Task: estimate the r2SCAN meta-GGA result for TaNbRu2Cu4 (Pmm2, no. 25) (under uniaxial strain of -2% in the [001] direction).
Answer: lattice constant a 3.683 Å, lattice constant b 3.921 Å, lattice constant c 7.526 Å, density 11.15 g/cm³, mean distance to the nearest neighbour 2.587 Å and shortest distance from Ta to its first shell of neighbours 2.533 Å

Q: What does HSE06 hybrid DFT give for SrZrN2 (I-42d) (at 4.5 GPa)?
A: The lattice constant a is 5.815 Å, the lattice constant c is 7.945 Å, the density is 5.115 g/cm³, the mean distance to the nearest neighbour is 2.181 Å, the shortest distance from Sr to its first shell of neighbours is 2.547 Å and the longest distance from Sr to its first shell of neighbours is 2.547 Å.

Task: estimate the r2SCAN meta-GGA result for Hf2SSeTe2 (Pmm2, no. 25).
Answer: lattice constant a 3.824 Å, lattice constant b 12.23 Å, lattice constant c 7.469 Å, density 6.877 g/cm³, mean distance to the nearest neighbour 2.621 Å and shortest distance from Se to its first shell of neighbours 2.514 Å

Q: What does r²SCAN+D3(BJ) give for C14H16Ag2N6O8 (P-1, no. 2) (under 2 GPa pressure)?
A: The lattice constant a is 7.426 Å, the lattice constant b is 7.847 Å, the lattice constant c is 8.566 Å, the density is 2.482 g/cm³, the mean distance to the nearest neighbour is 1.193 Å and the shortest distance from N to its first shell of neighbours is 1.246 Å.
Experiment gives C14H16Ag2N6O8 (P-1) a = 8.076, b = 8.084, c = 8.808 Å (153 K, on the paper's own axes).

Task: estimate the r2SCAN meta-GGA result for TaNbMo2 (Pmmm, no. 47) ((010) in-plane biaxial strain of -1%).
Answer: lattice constant a 3.184 Å, lattice constant b 4.517 Å, lattice constant c 4.593 Å, density 11.71 g/cm³, mean distance to the nearest neighbour 2.763 Å and shortest distance from Nb to its first shell of neighbours 2.763 Å

Q: What does r2SCAN meta-GGA give for In5GaAs3Sb3 (Pmm2)?
A: The lattice constant a is 4.424 Å, the lattice constant b is 4.437 Å, the lattice constant c is 18.80 Å, the density is 5.551 g/cm³, the mean distance to the nearest neighbour is 2.684 Å and the shortest distance from As to its first shell of neighbours is 2.565 Å.

Q: What does r2SCAN meta-GGA give for Na3TaF8 (C2/c) (at 8 GPa)?
A: The lattice constant a is 11.01 Å, the lattice constant b is 5.103 Å, the lattice constant c is 10.52 Å, the density is 5.159 g/cm³, the mean distance to the nearest neighbour is 2.033 Å and the shortest distance from Ta to its first shell of neighbours is 1.969 Å.
Experimentally, Na3TaF8 (C2/c) has a = 11.52, b = 5.38, c = 11.21 Å (X-ray diffraction, on the paper's own axes).

Q: What does DFT (PBEsol) give for BaSrZrMnO6 (F-43m, no. 216) (parallel magnetic moments)?
A: The lattice constant a is 7.949 Å, the density is 6.178 g/cm³ and the mean distance to the nearest neighbour is 2.100 Å.

Task: estimate the r2SCAN meta-GGA result for tetragonal Pt2Si (under uniaxial strain of -1% in the [110] direction).
Answer: lattice constant a 3.923 Å, lattice constant c 5.995 Å, density 15.05 g/cm³, mean distance to the nearest neighbour 2.469 Å, shortest distance from Si to its first shell of neighbours 2.469 Å and longest distance from Si to its first shell of neighbours 2.469 Å
As measured, unstrained Pt2Si (I4/mmm) has a = 3.933, c = 5.91 Å and a density of 16.268 g/cm³ (X-ray).

Task: estimate the r²SCAN+rVV10 result for Bi3SbS3Te3 (Pm, no. 6).
Answer: lattice constant a 7.215 Å, lattice constant b 4.163 Å, lattice constant c 10.33 Å, density 6.762 g/cm³, mean distance to the nearest neighbour 2.901 Å and β of the conventional cell 103.6 °

Q: What does r²SCAN+D3(BJ) give for C4H10F4GeS2 (P21/c, no. 14) (under 6 GPa pressure)?
A: The lattice constant a is 6.480 Å, the lattice constant b is 10.66 Å, the lattice constant c is 11.06 Å, the density is 2.594 g/cm³, the mean distance to the nearest neighbour is 1.315 Å and the shortest distance from C to its first shell of neighbours is 1.080 Å.
When C4H10F4GeS2 (P21/c) is measured, a = 7.115, b = 11.182 Å (single crystal, 120 K, single-crystal X-ray diffraction, on the paper's own axes).

Task: estimate the DFT (PBEsol) result for LaSmRh4Si4 (Cmmm, no. 65) ((010) in-plane biaxial strain of -1%).
Answer: lattice constant a 5.701 Å, lattice constant b 10.25 Å, lattice constant c 5.701 Å, density 8.106 g/cm³, mean distance to the nearest neighbour 2.530 Å and shortest distance from Rh to its first shell of neighbours 2.380 Å

Q: What does DFT (PBEsol) give for Rh5Fe (P4/mmm, no. 123) (remark: not the ground state)?
A: The lattice constant a is 2.665 Å, the lattice constant c is 11.10 Å, the density is 12.02 g/cm³, the mean distance to the nearest neighbour is 2.618 Å, the shortest distance from Fe to its first shell of neighbours is 2.571 Å and the longest distance from Fe to its first shell of neighbours is 2.665 Å.

Q: What does DFT (PBEsol) give for D022 VPt3 (opposite spins on successive (001) layers)?
A: The lattice constant a is 3.844 Å, the lattice constant c is 7.793 Å, the density is 18.35 g/cm³ and the mean distance to the nearest neighbour is 2.718 Å.
Experiment gives VPt3 (I4/mmm) a = 3.861, c = 7.824 Å (diffraction).

Task: estimate the r2SCAN meta-GGA result for Pt3Pd2In (Fddd).
Answer: lattice constant a 5.686 Å, lattice constant b 7.895 Å, lattice constant c 16.90 Å, density 15.99 g/cm³, mean distance to the nearest neighbour 2.775 Å and shortest distance from In to its first shell of neighbours 2.790 Å

Task: estimate the r2SCAN meta-GGA result for TiSe (Pnma) (-0.8% uniaxial strain along [001]).
Answer: lattice constant a 6.490 Å, lattice constant b 3.482 Å, lattice constant c 6.188 Å, density 6.024 g/cm³, mean distance to the nearest neighbour 2.534 Å and shortest distance from Se to its first shell of neighbours 2.534 Å
When TiSe (Pnma) is measured, a = 6.462, b = 3.494, c = 6.222 Å (diffraction, on the paper's own axes).

Task: estimate the r2SCAN meta-GGA result for Nb2Se3 (P21/m, no. 11).
Answer: lattice constant a 6.601 Å, lattice constant b 3.472 Å, lattice constant c 9.278 Å, density 6.806 g/cm³, mean distance to the nearest neighbour 2.578 Å and β of the conventional cell 104.1 °
In experiments on it, a = 6.503, b = 3.434, c = 9.215 Å (diffraction, on the paper's own axes) and the density is 7.012 g/cm³ (Mo2S3 type, X-ray density, X-ray diffraction).

Task: estimate the r²SCAN+rVV10 result for NbZrSTe3 (P3m1, no. 156).
Answer: lattice constant a 3.741 Å, lattice constant c 13.23 Å, density 6.202 g/cm³ and mean distance to the nearest neighbour 2.748 Å

Task: estimate the r2SCAN meta-GGA result for Ta2OsIr2NiZn2 (C222, no. 21).
Answer: lattice constant a 5.846 Å, lattice constant b 17.45 Å, lattice constant c 6.822 Å, density 16.12 g/cm³, mean distance to the nearest neighbour 2.650 Å and shortest distance from Zn to its first shell of neighbours 2.636 Å

Q: What does r2SCAN meta-GGA give for FeIr6Cu (P4/mmm)?
A: The lattice constant a is 3.811 Å, the lattice constant c is 7.588 Å, the density is 19.17 g/cm³, the mean distance to the nearest neighbour is 2.683 Å, the shortest distance from Ir to its first shell of neighbours is 2.678 Å and the longest distance from Ir to its first shell of neighbours is 2.699 Å.

Task: estimate the r2SCAN meta-GGA result for In2Cu2Hf2Se5S (Pm) (+3% uniaxial strain along [100]).
Answer: lattice constant a 8.999 Å, lattice constant b 3.794 Å, lattice constant c 9.184 Å, density 6.479 g/cm³, mean distance to the nearest neighbour 2.608 Å and shortest distance from Cu to its first shell of neighbours 2.283 Å

Q: What does DFT (PBEsol) give for PuGe2 (C2/c)?
A: The lattice constant a is 5.597 Å, the lattice constant b is 5.593 Å, the lattice constant c is 8.321 Å and the density is 10.54 g/cm³.
In the lab, PuGe2 (I41/amd) shows a density of 10.6 g/cm³ (theoretical).

Q: What does r2SCAN meta-GGA give for LiMgIr4Sn4 (Pmm2, no. 25) ((001) in-plane biaxial strain of -0.75%)?
A: The lattice constant a is 4.302 Å, the lattice constant b is 4.387 Å, the lattice constant c is 9.744 Å, the density is 11.51 g/cm³, the mean distance to the nearest neighbour is 2.668 Å and the shortest distance from Mg to its first shell of neighbours is 2.743 Å.

Task: estimate the r2SCAN meta-GGA result for W2B3 (Imm2, no. 44).
Answer: lattice constant a 3.037 Å, lattice constant b 3.084 Å, lattice constant c 10.38 Å, density 13.67 g/cm³, mean distance to the nearest neighbour 1.986 Å and shortest distance from W to its first shell of neighbours 2.253 Å

Task: estimate the HSE06+D3 result for C5H13Cl3N2Zn (P21, no. 4) (under 4 GPa pressure).
Answer: lattice constant a 6.356 Å, lattice constant b 7.654 Å, lattice constant c 9.343 Å, density 2.059 g/cm³, mean distance to the nearest neighbour 1.241 Å and shortest distance from N to its first shell of neighbours 1.021 Å
As measured, C5H13Cl3N2Zn (P21) has a = 7.038, b = 8.117, c = 9.754 Å (293 K, X-ray diffraction, on the paper's own axes).

Task: estimate the DFT (PBEsol) result for Ni5Sn (Cmmm, no. 65).
Answer: lattice constant a 3.659 Å, lattice constant b 10.60 Å, lattice constant c 3.630 Å, density 9.723 g/cm³ and mean distance to the nearest neighbour 2.478 Å

Q: What does r2SCAN meta-GGA give for ZrNbIr10 (C2/m)?
A: The lattice constant a is 7.804 Å, the lattice constant b is 7.798 Å, the lattice constant c is 6.185 Å, the density is 19.59 g/cm³, the mean distance to the nearest neighbour is 2.717 Å and the β of the conventional cell is 108.4 °.

Q: What does HSE06 hybrid DFT give for Rb2MgIBr3 (Immm, no. 71) (under 6 GPa pressure)?
A: The lattice constant a is 4.989 Å, the lattice constant b is 5.322 Å, the lattice constant c is 16.18 Å, the density is 4.344 g/cm³, the mean distance to the nearest neighbour is 2.728 Å and the shortest distance from I to its first shell of neighbours is 2.661 Å.

Task: estimate the r²SCAN+D3(BJ) result for C4F12O5Sb2 (C2/c, no. 15) (under 3 GPa pressure).
Answer: lattice constant a 11.98 Å, lattice constant b 13.04 Å, lattice constant c 8.416 Å, density 3.648 g/cm³, mean distance to the nearest neighbour 1.517 Å and shortest distance from C to its first shell of neighbours 1.252 Å

Task: estimate the DFT (PBEsol) result for Ba3NiO4 (R-3c, no. 167).
Answer: lattice constant a 7.738 Å, lattice constant c 16.49 Å, density 6.229 g/cm³, mean distance to the nearest neighbour 2.258 Å, shortest distance from O to its first shell of neighbours 1.812 Å and longest distance from O to its first shell of neighbours 2.704 Å

Task: estimate the HSE06 hybrid DFT result for NiSeO3 (Pnma, no. 62) ((001) in-plane biaxial strain of -3%) (remark: not the ground state).
Answer: lattice constant a 5.725 Å, lattice constant b 7.318 Å, lattice constant c 5.064 Å, density 5.813 g/cm³, mean distance to the nearest neighbour 1.779 Å and shortest distance from O to its first shell of neighbours 1.712 Å

Task: estimate the r2SCAN meta-GGA result for CoIr3Ge2 (P-6m2, no. 187) (under 6 GPa pressure).
Answer: lattice constant a 4.133 Å, lattice constant c 5.437 Å, density 16.12 g/cm³, mean distance to the nearest neighbour 2.465 Å, shortest distance from Ge to its first shell of neighbours 2.386 Å and longest distance from Ge to its first shell of neighbours 2.386 Å